r2SCAN+rVV10 predicts that PaTe in Pm-3m has a volume of 26.6 Å³ per atom.
r2SCAN predicts that Ti$_8$Ga$_4$N in P6$_3$/mmc has a volume of 15.8 Å³ per atom.
r2SCAN predicts that DyNiGe2 in Immm has a volume of 17.4 Å³ per atom. Measurements on DyNiGe2 (Immm) find a volume of 18.22 Å³/atom (293 K, diffraction).
r2SCAN predicts that cubic diamond (C) has a volume of 5.6 Å³ per atom. Experimentally, C (Fd-3m) has a volume of 5.67 Å³/atom (diffraction).